Simulation summary

LaY2B6 (R-3m, rhombohedral), +3% biaxial strain in the (0001) plane by DFT (r2SCAN) => volume per atom 13 Å³ per atom
TaPd7 (C2/m) by GFN1-xTB (tight binding) => volume per atom 15 Å³ per atom
Cr3C2 (Cmcm, orthorhombic), +3% biaxial strain in the (001) plane by DFT-PBEsol => volume per atom 9 Å³ per atom [experiment: unstrained Cr3C2 (Pnma): volume = 8.98 Å³/atom (diffraction)]
In8Bi2AsP3 (Pm, monoclinic) by DFT (LDA) => volume per atom 24 Å³ per atom
Mg2Y3Al (P-3m1, trigonal) by DFT (LDA) => volume per atom 24 Å³ per atom
Mg6Rh2Pt (P-3m1), +1% biaxial strain in the (0001) plane by DFT-PBEsol => volume per atom 17 Å³ per atom
C4H6I2N2Zn (Cmcm, orthorhombic), at 2 GPa by HSE06+D3(BJ) => volume per atom 15 Å³ per atom [experiment: C4H6I2N2Zn (Cmcm) at ambient pressure: volume = 17.37 Å³/atom (220 K, diffraction)]
RuGaCl6 (R-3, rhombohedral), -1.5% biaxial strain in the (0001) plane by CHGNet 0.3.0 (machine-learned potential) => volume per atom 22 Å³ per atom
MnPt3O6 (Cmmm, orthorhombic) by DFT (r2SCAN) (remark: not the ground state) => volume per atom 11 Å³ per atom
TaNbN2 (P-3m1), -0.75% biaxial strain in the (11-20) plane by MS-B86bl => volume per atom 11 Å³ per atom
In3GaAl4SbAs7 (Pm, monoclinic) by PET-OMat-S (machine-learned potential) => volume per atom 27 Å³ per atom
RbCuSe (P63/mmc, hexagonal) by DFT (LDA) => volume per atom 24 Å³ per atom
CsGaSe3 (Cc) by PET-OMat-S (machine-learned potential) => volume per atom 36 Å³ per atom [experiment: CsGaSe3 (P21/c): volume = 32.34 Å³/atom (diffraction)]
Hf6WSi (Pm-3, cubic) by hybrid DFT (HSE06) => volume per atom 20 Å³ per atom
PtLi8 (I4/mmm), -2.4% biaxial strain in the (001) plane by DFT (r2SCAN) (remark: doubtful) => volume per atom 17 Å³ per atom
AuVO3 (R-3, rhombohedral) by PET-MAD-S 1.6 (machine-learned potential) => volume per atom 12 Å³ per atom
AuCuO (P21/m), -1% biaxial strain in the (100) plane by DFT (r2SCAN) => volume per atom 15 Å³ per atom
SrMgAuSi2 (I-4m2, tetragonal) by MACE-MPA-0 (machine-learned potential) => volume per atom 21 Å³ per atom
CaTiF6 (Fm-3m, cubic) by DFT-PBEsol => volume per atom 17 Å³ per atom [experiment: CaTiF6 (R-3m): volume = 16.99 Å³/atom (diffraction)]
Sr2Co3O5 (Cmmm, orthorhombic) by PET-OMat-S (machine-learned potential) => volume per atom 14 Å³ per atom
CaCu4SbAs (Cmmm, orthorhombic), at 3 GPa by MACE-MPA-0 (machine-learned potential) => volume per atom 17 Å³ per atom
C16H28N2O2Hg (C2, monoclinic) by rVV10 => volume per atom 9 Å³ per atom
Au5In2Sn (I4/mmm, tetragonal) by DFT (r2SCAN) => volume per atom 20 Å³ per atom
AlB2-type CrB2, +1% uniaxial strain along [0001] by SevenNet-l3i5 (machine-learned potential) => volume per atom 8 Å³ per atom [experiment: unstrained CrB2 (P6/mmm): volume = 7.82 Å³/atom (diffraction)]
Hf2Ni4ZnGa (P-3m1), -1.6% uniaxial strain along [1-100] by DFT (r2SCAN) => volume per atom 14 Å³ per atom
Be2Zn3Se3Te2 (R3m, rhombohedral) by DFT (r2SCAN) => volume per atom 23 Å³ per atom
MgLa2CrO6 (R-3, rhombohedral), +1.6% biaxial strain in the (0001) plane by DFT-PBEsol => volume per atom 12 Å³ per atom
C3S8 (P-1, triclinic), at 1 GPa by rVV10 => volume per atom 19 Å³ per atom [experiment: C3S8 (P-1) at ambient pressure: volume = 20.98 Å³/atom (diffraction)]
C2H6Se6 (P21/c, monoclinic) by r²SCAN+D3(BJ) => volume per atom 19 Å³ per atom
Ti2InAl (P4/mmm, tetragonal), -1.6% biaxial strain in the (100) plane by r²SCAN+SOC => volume per atom 17 Å³ per atom
Ni3Rh3Al2 (Pmmm) by DFT-PBEsol => volume per atom 12 Å³ per atom
La2IrO5 (I4/m, tetragonal), -0.8% biaxial strain in the (100) plane by MACE-MPA-0 (machine-learned potential) => volume per atom 15 Å³ per atom